FeAlF6 (space group Fm-3m) was studied in r²SCAN+U, where its largest atomic moment equals 4.14 μB, its magnetisation equals 0.00 T and its lead of parallel spins over the best other order equals -4.4 meV per magnetic atom.

Na3Co2O5 (space group C2/m) was studied in r²SCAN+U (remark: the magnetic order is undecided), where its largest atomic moment equals 0.71 μB, its magnetisation equals 0.00 T and its lead of parallel spins over the best other order equals 0.0 meV per magnetic atom.

KFeI4 (space group P4/nbm) was studied in r²SCAN+U, where its largest atomic moment equals 3.84 μB, its magnetisation equals 0.00 T and its lead of parallel spins over the best other order equals -20 meV per magnetic atom.

Within r²SCAN, LaCuO3 (space group Imma) is found to have a largest atomic moment of 0.71 μB, a magnetisation of 0.00 T and a lead of parallel spins over the best other order of -90 meV per magnetic atom.

Rb2CoPdF6 (space group P4/mmm) was studied in r²SCAN+U, where its largest atomic moment equals 2.60 μB and its lead of parallel spins over the best other order equals -203 meV per magnetic atom.

Within r²SCAN+U, CaMn4O8 (space group Cm) is found to have a largest atomic moment of 4.15 μB, a magnetisation of 1.13 T and a lead of parallel spins over the best other order of 3 meV per magnetic atom.

Within r²SCAN, LaEu2UN4 (space group Fmm2) is found to have a largest atomic moment of 6.51 μB, a magnetisation of 1.30 T, a size of the spin polarisation at Fermi level of 82 % and a lead of parallel spins over the best other order of 8 meV per magnetic atom.

Within r²SCAN+rVV10, MnPdI (space group R3m) is found to have a largest atomic moment of 4.03 μB, a magnetisation of 0.00 T and a size of the spin polarisation at Fermi level of 0.0 %.

Sr3Ru2Tc2O12 (space group P-4) was studied in r²SCAN, where its largest atomic moment equals 1.17 μB, its magnetisation equals 0.00 T and its size of the spin polarisation at Fermi level equals 100 %.

AgCrF3 (space group C2/c) was studied in r²SCAN+U, where its largest atomic moment equals 3.07 μB, its magnetisation equals 0.00 T and its lead of parallel spins over the best other order equals -4 meV per magnetic atom.

Within r²SCAN, Gd3InSi (space group Cmmm) is found to have a largest atomic moment of 7.55 μB, a magnetisation of 2.07 T, a size of the spin polarisation at Fermi level of 24 % and a lead of parallel spins over the best other order of 61 meV per magnetic atom.

When Fe2O3 (maghemite (γ)) is measured, the saturation magnetisation is 0.54 T (298 K). When Fe2O3 (α, corundum, R-3c) is measured, the ordered moment is 5 μB (for Fe). Within r²SCAN+U, Fe2O3 (space group R-3) is found to have a largest atomic moment of 3.99 μB, a magnetisation of 1.09 T and a lead of parallel spins over the best other order of -162 meV per magnetic atom.

Li2Mn2BiAs (space group P4/nmm) was studied in r²SCAN+rVV10, where its largest atomic moment equals 4.00 μB, its magnetisation equals 0.00 T and its lead of parallel spins over the best other order equals -353.1 meV per magnetic atom.

EuGa2 (space group I4_1/amd) was studied in PBE, where its largest atomic moment equals 6.78 μB, its magnetisation equals 1.17 T, its size of the spin polarisation at Fermi level equals 30 % and its lead of parallel spins over the best other order equals 1 meV per magnetic atom.

Within r²SCAN, CoBe3 (space group I4/mmm) is found to have a largest atomic moment of 1.07 μB, a magnetisation of 0.35 T, a size of the spin polarisation at Fermi level of 99 % and a lead of parallel spins over the best other order of 13 meV per magnetic atom.

Within r²SCAN, KVCl3 (space group P6_3/mmc) is found to have a largest atomic moment of 2.38 μB, a magnetisation of 0.00 T and a lead of parallel spins over the best other order of -159 meV per magnetic atom.

Within r²SCAN+rVV10, MnGa2 (space group I4/mmm) (remark: the magnetic order is undecided) is found to have a largest atomic moment of 3.38 μB, a magnetisation of 0.26 T, a size of the spin polarisation at Fermi level of 16 % and a lead of parallel spins over the best other order of -62 meV per magnetic atom.

Within r²SCAN+U, CdMn3O4 (space group I-42m) is found to have a largest atomic moment of 4.01 μB, a magnetisation of 0.00 T and a lead of parallel spins over the best other order of -102 meV per magnetic atom.

In experiments on CoPd3 (alloy, Fm-3m), the ordered moment is 2 μB (for Co, neutron diffuse scattering) and the saturation moment per atom is 0.85 μB (magnetic induction). CoPd3 (space group P6_3/mmc) was studied in r²SCAN, where its largest atomic moment equals 2.36 μB, its magnetisation equals 0.67 T, its size of the spin polarisation at Fermi level equals 75 % and its lead of parallel spins over the best other order equals 11 meV per magnetic atom.

Within r²SCAN, GdWRu4Si3 (space group P4/nmm) is found to have a largest atomic moment of 7.06 μB, a magnetisation of 0.00 T, a size of the spin polarisation at Fermi level of 0.0 % and a lead of parallel spins over the best other order of -2 meV per magnetic atom.

In the lab, Co3Pt (P63/mmc) shows a saturation magnetisation of 1.382 T (hexagonal). D019 Co3Pt (space group P6_3/mmc) was studied in r²SCAN, where its largest atomic moment equals 2.04 μB, its magnetisation equals 1.47 T, its size of the spin polarisation at Fermi level equals 43 % and its lead of parallel spins over the best other order equals 98 meV per magnetic atom.

CrW2O6 (space group Cm) was studied in r²SCAN+U, where its largest atomic moment equals 2.52 μB, its magnetisation equals 0.70 T and its lead of parallel spins over the best other order equals 9.9 meV per magnetic atom.

LiTiVO4 (space group Pmn2_1) was studied in r²SCAN+U, where its largest atomic moment equals 1.45 μB, its magnetisation equals 0.00 T and its lead of parallel spins over the best other order equals -20 meV per magnetic atom.

CaFe11O16 (space group C222) was studied in r²SCAN+U, where its largest atomic moment equals 3.99 μB, its magnetisation equals 1.03 T and its lead of parallel spins over the best other order equals -78 meV per magnetic atom.

Within r²SCAN, WMn2FeP4 (space group Cc) is found to have a largest atomic moment of 2.89 μB, a magnetisation of 0.43 T and a size of the spin polarisation at Fermi level of 72 %.

Within r²SCAN, ZrFe4Co (space group F-43m) is found to have a largest atomic moment of 2.60 μB, a magnetisation of 1.59 T, a size of the spin polarisation at Fermi level of 61 % and a lead of parallel spins over the best other order of 162 meV per magnetic atom.

In experiments on RbFeF3 (Pm-3m), the ordered moment is 4.6 μB (for Fe). In experiments on RbFeF3 (phase not stated), the saturation moment per atom is 0.103 μB (1.46 K, weak spontaneous moment). RbFeF3 (space group I4/mcm) was studied in r²SCAN, where its largest atomic moment equals 3.37 μB, its magnetisation equals 0.00 T and its lead of parallel spins over the best other order equals -49 meV per magnetic atom.

Within r²SCAN, Mn5GaO8 (space group I-4m2) (remark: the magnetic order is undecided) is found to have a largest atomic moment of 3.79 μB, a magnetisation of 0.00 T, a size of the spin polarisation at Fermi level of 0.0 % and a lead of parallel spins over the best other order of -50.5 meV per magnetic atom.

Li5Mn4O10 (space group P1) was studied in r²SCAN+U (remark: the magnetic order is undecided), where its largest atomic moment equals 3.25 μB, its magnetisation equals 0.91 T and its lead of parallel spins over the best other order equals 0.0 meV per magnetic atom.

As measured, FeO(OH) (Pnma) has an ordered moment of 3.8 μB (goethite, for Fe) and a saturation magnetisation of 0.0025 T (α, goethite, 298 K, approximate, weak ferromagnetism of antiferromagnet). Within r²SCAN+U+rVV10, alpha-FeO(OH) is found to have a largest atomic moment of 3.92 μB, a magnetisation of 0.00 T and a lead of parallel spins over the best other order of -162 meV per magnetic atom.

Within r²SCAN+U+rVV10, LiVCl3 (space group P-31m) is found to have a largest atomic moment of 2.46 μB, a magnetisation of 0.00 T and a lead of parallel spins over the best other order of -132.8 meV per magnetic atom.

When CoF2 (rutile, P42/mnm) is measured, the ordered moment is 2.57 μB (powder, for Co, neutron diffraction). Within r²SCAN+U, CoF2 (space group P-31m) is found to have a largest atomic moment of 2.66 μB, a magnetisation of 0.34 T and a lead of parallel spins over the best other order of -17 meV per magnetic atom.